Computed values

Crystal & Symmetry & System & experiment & Functional & Remark & Result \\
\hline
hexagonal lanthanum iron gallium sulfide La₃FeGaS₇ & P6₃, #173 & antiferromagnetic order between adjacent (0001) planes & - & GGA-PBEsol & doubtful: the cells may be in different spin or electronic states, so their differences needn't come from the stated change & energy relative to the ferromagnetic start 83.56 meV per Fe atom \\
tetragonal intermetallic Ag₈Ni & I4/mmm, #139 & - & - & LDA & doubtful: it includes the strain energy of another functional's geometry & formation energy 0.08 eV per atom \\
orthorhombic MnGa₂PO₈ & Cmmm, #65 & - & - & GGA-PBEsol & - & volume 9.1 Å³ per atom \\
Ca3IrO6 & Fm-3m & - & - & AM05 & - & spin polarisation near the Fermi level 4.16 %; largest spin moment on one atom 0.548 μB \\
trigonal scandium titanium carbide Sc₂TiC₃ & P-3m1, #164 & - & - & MACE-MPA-0 (machine-learned potential) & - & shear modulus (Hill average) 91.74 GPa; Young's modulus (Hill average) 230.9 GPa; elastic constant C11 276.0 GPa; elastic constant C12 88.68 GPa; elastic constant C13 107.2 GPa; elastic constant C33 276.3 GPa \\
monoclinic Ag₂I₄BrCl & Pm, #6 & - & - & LDA & doubtful: it includes the strain energy of another functional's geometry & formation energy -0.47 eV per atom \\
triclinic hafnium zirconium tin sulfide Hf₂ZrSnS₈ & P-1, #2 & C2/m configuration & - & r2SCAN+D3(BJ) & - & lattice constant a 3.640 Å; lattice constant b 6.956 Å; lattice constant c 11.28 Å; density 5.032 g/cm³; mean distance to the nearest neighbour 2.536 Å \\
orthorhombic ordered ZrI₂.₅Cl₀.₅ & Amm2, #38 & - & - & HSE06+D3(BJ) & doubtful: this method may have relaxed the cell to another structure than the given one & calculated smallest direct gap 0.781 eV; hole mass (harmonic mean over directions) 0.260 m_e \\
hexagonal iron oxide FeO & P6₃/mmc, #194 & - & - & PBEsol+DMFT & - & largest lasting moment of a d shell in the paramagnet 3.831 μB; largest instantaneous moment of a d shell 3.853 μB \\
cubic zirconium niobium nitride ZrNb₃N₄ & Pm-3m, #221 & - & - & r²SCAN & - & density of states within about 0.2 eV of the Fermi level 0.467 states/eV per atom \\
hexagonal intermetallic TmZnSn & P6₃/mmc, #194 & using the TmZnAl cell parameters & - & r²SCAN & doubtful: the run may have ended in a false, metastable or unconverged electronic or spin state & density of states within about 0.2 eV of the Fermi level 2.678 states/eV per atom; spin polarisation near the Fermi level -85.92 %; largest spin moment on one atom 1.543 μB \\
hexagonal SiO₂ & P6₃22, #182 & -0.8% axial strain in the [11-20] direction & unstrained SiO2 (P3121): volume 12.58 Å³/atom (diffraction) & r²SCAN & - & volume 15.6 Å³ per atom \\
tetragonal rubidium copper cobalt telluride RbCuCoTe₂ & I-4m2, #119 & - & - & LDA & - & magnetic moment 0.46 μB per atom \\
trigonal PbHfN₂O₈ & P-3, #147 & - & - & HSE & - & calculated smallest direct gap 5.661 eV \\
Ba4PbO5 & I4 & - & - & r²SCAN & - & electron effective mass 0.71 electron masses \\
AuCu4In3 & P3m1 & - & - & GGA-PBEsol & - & volume 16.8 Å³ per atom \\
W2Mo2P5As3 & Cm & - & - & SCAN & - & density of states within about 0.4 eV of the Fermi level 0.190 states/eV per atom \\
tetragonal cesium strontium phosphide CsSrP & P4/nmm, #129 & - & - & r²SCAN & - & calculated smallest direct gap 1.788 eV \\
rhombohedral bismuth nickel gallium oxide BiNi₂GaO₆ & R3, #146 & - & - & r²SCAN & - & shear modulus (Hill average) 71.46 GPa; Young's modulus (Hill average) 187.8 GPa; elastic constant C11 311.5 GPa; elastic constant C12 152.4 GPa; elastic constant C13 111.7 GPa; elastic constant C33 198.0 GPa \\
cubic Cs₂LiNF₆ & Fm-3m, #225 & under 3 GPa & - & r²SCAN & - & volume 14.2 Å³ per atom \\
tetragonal magnesium gold indium sulfide Mg₂AuInS₄ & I-42m, #121 & +3% equibiaxial strain in (001), other strain components zero & - & r2SCAN+D3(BJ) & - & calculated band gap 1.43 eV \\
triclinic C₁₂H₁₀Cl₂HgN₂O₄ & P-1, #2 & under 2 GPa & C12H10Cl2HgN2O4 (P-1) at ambient pressure: volume 11.63 Å³/atom (298 K, diffraction) & r2SCAN+D3(BJ)-ATM & - & volume 10.1 Å³ per atom \\
orthorhombic intermetallic Nb₆V₅Ni & Immm, #71 & - & - & SevenNet-0 (machine-learned potential) & - & formation energy 0.01 eV per atom \\
Y3C2 & R-3m & at 1.5 GPa & - & r²SCAN & - & density of states within about 0.2 eV of the Fermi level 0.282 states/eV per atom \\